First-principles data

Q: What does GGA-PBEsol give for orthorhombic AgAuTe (Cmcm, #63) (uniaxial strain ε = -1.5% along [001]) (remark: without LO-TO splitting)?
A: The highest optical phonon frequency at Γ is 190 cm-1.

Q: What does vdW-DF2 give for fluorite-type CoSi2 (Fm-3m) (-0.8% biaxial strain in the (001) plane) (remark: without LO-TO splitting)?
A: The highest optical phonon frequency at Γ is 308 cm-1.

Task: estimate the MEAM (force field) result for hexagonal titanium aluminide (TiAl) (P-6m2, #187) (ε_biax = +1% in the (0001) plane) (remark: without LO-TO splitting).
Answer: highest optical phonon frequency at Γ 439 cm-1

Task: estimate the PBE+D3(BJ) result for tetragonal CGePb2 (P-4m2, #115) (remark: without LO-TO splitting).
Answer: highest optical phonon frequency at Γ 413 cm-1

Task: estimate the GGA-PBE result for cubic Co2PbV (Fm-3m, #225) (remark: without LO-TO splitting).
Answer: highest optical phonon frequency at Γ 190 cm-1

Q: What does LDA give for tetragonal ordered Sn0.5Si0.5C (P-4m2, #115) (fixed GeSiC2 cell) (remark: without LO-TO splitting)?
A: The highest optical phonon frequency at Γ is 866 cm-1.

Task: estimate the GGA-PBE result for cubic PbSb (Fm-3m, #225) (remark: without LO-TO splitting).
Answer: highest optical phonon frequency at Γ 71 cm-1

Q: What does GGA-PBE give for a sheet of Sb2SeTe2 (-0.5% biaxial strain in its plane) (remark: without LO-TO splitting)?
A: The highest optical phonon frequency at Γ is 182 cm-1.

Q: What does GGA-PBE give for hexagonal-diamond germanium (P63/mmc, #194) (ε_biax = +2.4% in the (10-10) plane) (remark: without LO-TO splitting)?
A: The highest optical phonon frequency at Γ is 268 cm-1.
In the lab, unstrained Ge (4-layer polytype, P63/mmc) shows a highest zone-centre phonon of 299 cm⁻¹ (powder, Raman).

Q: What does MACE-MPA-0 (machine-learned potential) give for orthorhombic Ba2BiNbO6 (Amm2, #38) (remark: without LO-TO splitting)?
A: The highest optical phonon frequency at Γ is 705 cm-1.

Task: estimate the rigid-ion Morse (force field) result for rhombohedral barium titanium oxide (remark: doubtful; without LO-TO splitting).
Answer: highest optical phonon frequency at Γ 644 cm-1
Experiment gives it a highest zone-centre phonon of 522 cm⁻¹ (single crystal, Raman scattering).

Q: What does r²SCAN give for monoclinic ordered Ga0.125Al0.875P (Pm, #6) (uniaxial strain ε = +2% along [010]) (remark: without LO-TO splitting)?
A: The highest optical phonon frequency at Γ is 434 cm-1.

Q: What does GGA-PBEsol give for 2H-indium(III) arsenide (remark: without LO-TO splitting)?
A: The highest optical phonon frequency at Γ is 210 cm-1.
In experiments on InAs (P63mc), the highest zone-centre phonon is 217.2 cm⁻¹ (nanostructure, 78 K, Raman scattering).

Task: estimate the SevenNet-0 (machine-learned potential) result for NiRhAl2 (P4/mmm) (remark: without LO-TO splitting).
Answer: highest optical phonon frequency at Γ 372 cm-1

Q: What does PBE+D3(BJ) give for rock-salt lithium hydride (uniaxial strain ε = +3% along [110]) (remark: without LO-TO splitting)?
A: The highest optical phonon frequency at Γ is 721 cm-1.
Experimentally, unstrained LiH (Fm-3m) has a highest zone-centre phonon of 590.4 cm⁻¹ (zone-centre TO phonon).

Q: What does GGA-PBEsol give for rhombohedral AsIMg2 (R3m, #160) (remark: without LO-TO splitting)?
A: The highest optical phonon frequency at Γ is 344 cm-1.

Q: What does PET-OMAD-S+D3(BJ) (machine-learned potential) give for trigonal AlB5N5P (P3m1, #156) (remark: without LO-TO splitting)?
A: The highest optical phonon frequency at Γ is 1232 cm-1.

Task: estimate the GGA-PBEsol result for cubic H3KSr (Pm-3m, #221) (remark: without LO-TO splitting).
Answer: highest optical phonon frequency at Γ 1279 cm-1

Task: estimate the PET-OMat-S (machine-learned potential) result for monoclinic MoN4Nb2Ti (P2/m, #10) (remark: without LO-TO splitting).
Answer: highest optical phonon frequency at Γ 593 cm-1

Q: What does MACE-MPA-0 (machine-learned potential) give for monoclinic scandium aluminate (ScAlO3) (C2/m, #12) (remark: without LO-TO splitting)?
A: The highest optical phonon frequency at Γ is 727 cm-1.

Task: estimate the GGA-PBEsol result for tetragonal silicon dioxide (SiO2) (I41/amd, #141) (ε_biax = +4.5% in the (100) plane) (remark: without LO-TO splitting).
Answer: highest optical phonon frequency at Γ 967 cm-1
As measured, unstrained SiO2 (P42/mnm) has a highest zone-centre phonon of 966.2 cm⁻¹ (Raman).

Q: What does GFN1-xTB (tight binding) give for an atomically thin sheet of titanium diselenide (TiSe2) (in-plane ε_xx = ε_yy = +3%) (remark: without LO-TO splitting)?
A: The highest optical phonon frequency at Γ is 213 cm-1.

Task: estimate the rVV10 result for monoclinic CdCl4Ni (C2/m, #12) (uniaxial strain ε = +2.4% along [010]) (remark: without LO-TO splitting).
Answer: highest optical phonon frequency at Γ 240 cm-1

Task: estimate the GGA-PBEsol result for In4P2AsSb (P-4m2) (at 4 GPa) (remark: without LO-TO splitting).
Answer: highest optical phonon frequency at Γ 323 cm-1

Task: estimate the r²SCAN result for cubic Au3Cd (Fm-3m, #225) (remark: without LO-TO splitting).
Answer: highest optical phonon frequency at Γ 127 cm-1

Task: estimate the SevenNet-l3i5 (machine-learned potential) result for alpha-nickel monosulfide (+2% strain along [1-100], no Poisson relaxation) (remark: without LO-TO splitting).
Answer: highest optical phonon frequency at Γ 288 cm-1
As measured, unstrained NiS (R3m) has a highest zone-centre phonon of 370 cm⁻¹ (Raman).

Task: estimate the GGA-PBE result for an atomically thin sheet of niobium diselenide (NbSe2) (fixed MoSe2 cell) (remark: without LO-TO splitting).
Answer: highest optical phonon frequency at Γ 310 cm-1

Task: estimate the rev-vdW-DF2 result for H2CoO2 (P-3m1) (remark: without LO-TO splitting).
Answer: highest optical phonon frequency at Γ 3602 cm-1
As measured, H2CoO2 (P-3m1) has a highest zone-centre phonon of 3630 cm⁻¹ (powder, 295 K, infrared absorption).

Q: What does PET-MAD-S 1.6 (machine-learned potential) give for CuPt-ordered GaP0.5As0.5 (R3m, #160) ((0001)-plane biaxial strain: +2.25%, cell clamped out of plane) (remark: without LO-TO splitting)?
A: The highest optical phonon frequency at Γ is 333 cm-1.

Q: What does LDA give for cubic hafnium oxysulfide (HfOS) (P213, #198) (remark: without LO-TO splitting)?
A: The highest optical phonon frequency at Γ is 624 cm-1.

Q: What does GGA-PBE give for Al4SbAs3 (P-43m) (+1.5% biaxial strain in the (001) plane) (remark: without LO-TO splitting)?
A: The highest optical phonon frequency at Γ is 371 cm-1.

Q: What does GGA-PBE give for WO3 (Pm-3m) (-1% uniaxial strain along [110]) (remark: without LO-TO splitting)?
A: The highest optical phonon frequency at Γ is 566 cm-1.